With r2SCAN0, we obtain for Zr2SnC MAX phase a volume of 18 Å³ per atom.
Calculations on A15 Cr3Ga with revPBE+D3 yield a volume of 12 Å³ per atom. Experiment gives it a volume of 12.58 Å³/atom (diffraction).
Calculations on spinel ZnSc2S4 with r²SCAN yield a volume of 21 Å³ per atom.
With AFQMC, we obtain for geikielite (MgTiO3) (space group R-3) (with r2SCAN cell and atomic positions) (remark: in a supercell of 10 atoms, carried to the infinite crystal by the RPA) a volume of 10 Å³ per atom. Experiment gives it a volume of 10.25 Å³/atom (diffraction).
With BLYP, we obtain for orthorhombic GdScO3 (space group Pnma) a volume of 13 Å³ per atom. Experimentally, it has a volume of 12.47 Å³/atom (diffraction).
Calculations on orthorhombic Sr4V2O4(Se2O5)(SeO3)4 (space group Fdd2) with LDA yield a volume of 14 Å³ per atom. Experiment gives it a volume of 14.90 Å³/atom (296 K, diffraction).
Calculations on orthorhombic MgCr2O4 (space group Cmcm) with PBE+D3 yield a volume of 9 Å³ per atom. Experimentally, MgCr2O4 (Fd-3m) has a volume of 10.33 Å³/atom (diffraction).
With BEEF-vdW, we obtain for monoclinic GaTe (space group C2/m) a volume of 34 Å³ per atom. Measurements on it find a volume of 29.94 Å³/atom (diffraction).
Calculations on rocksalt EuO with PBE yield a volume of 16 Å³ per atom. When it is measured, the volume is 17.01 Å³/atom (diffraction).
With BEEF-vdW, we obtain for dimorphite (As4S3) (space group Pnma) a volume of 34 Å³ per atom. Measurements on it find a volume of 26.28 Å³/atom (diffraction).
With HSE06, we obtain for LiZnN (space group F-43m) a volume of 10 Å³ per atom. Experiment gives LiZnN (F-43m) a volume of 9.67 Å³/atom (diffraction).
With r2SCAN+rVV10, we obtain for monoclinic Tl2CeP2S7 (space group P21/c) a volume of 25 Å³ per atom. As measured, it has a volume of 25.06 Å³/atom (175 K, diffraction).
Calculations on orthorhombic BeBr2 (space group Ibam) with vdW-DF2 yield a volume of 28 Å³ per atom. Measurements on BeBr2 (Ibam) find a volume of 26.77 Å³/atom (diffraction).
With HSE06+D3, we obtain for monoclinic OsGe2 (space group C2/m) a volume of 15 Å³ per atom.
Calculations on tetragonal OsAl2 (space group I4/mmm) with r²SCAN yield a volume of 14 Å³ per atom.
With rev-vdW-DF2, we obtain for akimotoite (MgSiO3) (space group R-3) a volume of 9 Å³ per atom. In experiments on it, the volume is 8.75 Å³/atom (diffraction).
Calculations on orthorhombic PtSi (space group Pnma) with PET-MAD (a learned potential that was trained on r2SCAN), at its own relaxed structure and not DFT's yield a volume of 15 Å³ per atom. When it is measured, the volume is 14.79 Å³/atom (diffraction).
With BLYP, we obtain for BeAlSiO4(OH) (space group P21/c) a volume of 9 Å³ per atom. When BeAlSiO4(OH) (P21/c) is measured, the volume is 8.67 Å³/atom (diffraction).
With PBEsol, we obtain for LBO (LiB3O5) a volume of 9 Å³ per atom. In experiments on it, the volume is 8.98 Å³/atom (173 K, diffraction).
Calculations on C40 NbSi2 (space group P6222) with OFR2 yield a volume of 14 Å³ per atom. Measurements on it find a volume of 14.60 Å³/atom (diffraction).
Calculations on tetragonal Ta5Si3 with r2SCAN0 yield a volume of 16 Å³ per atom. In experiments on it, the volume is 15.76 Å³/atom (diffraction).
Calculations on orthorhombic Dy4GaSbS9 (space group Aea2) with optB88-vdW yield a volume of 22 Å³ per atom. Measurements on it find a volume of 21.73 Å³/atom (293 K, diffraction).
Calculations on BiSeI (space group Pnma) with r²SCAN yield a volume of 35 Å³ per atom. When BiSeI (Pnma) is measured, the volume is 32.34 Å³/atom (293 K, diffraction).
With revPBE+D3, we obtain for fluorite UO2 a volume of 13 Å³ per atom. In the lab, UO2 (Fm-3m) shows a volume of 13.63 Å³/atom (diffraction).
With SCAN, we obtain for AlB2-type TiB2 a volume of 8 Å³ per atom. Measurements on it find a volume of 8.59 Å³/atom (diffraction).
With PBEsol, we obtain for LaRu4Sb12 (space group Im-3) a volume of 23 Å³ per atom.
Calculations on In2Te3 (space group Imm2) with PET-OMat (a learned potential that was trained on PBE), at its own relaxed structure and not DFT's yield a volume of 38 Å³ per atom. When In2Te3 (F-43m) is measured, the volume is 35.18 Å³/atom (diffraction).
Calculations on green phase BaDy2CuO5 with revPBE+D3 yield a volume of 14 Å³ per atom. When it is measured, the volume is 13.81 Å³/atom (diffraction).
Calculations on La4InSbS9 (space group P41212) with RPBE yield a volume of 27 Å³ per atom. Experiment gives La4InSbS9 (P41212) a volume of 24.90 Å³/atom (293 K, diffraction).
With revPBE+D3, we obtain for orthorhombic Cs2AgVS4 (space group Fddd) a volume of 31 Å³ per atom. In the lab, Cs2AgVS4 (Fddd) shows a volume of 30.87 Å³/atom (diffraction).
With HSE06+D3, we obtain for hexagonal Th7Rh3 (space group P63mc) a volume of 26 Å³ per atom. When it is measured, the volume is 27.40 Å³/atom (diffraction).
With rVV10, we obtain for IrGe (space group Pnma) a volume of 17 Å³ per atom. As measured, it has a volume of 15.37 Å³/atom (diffraction).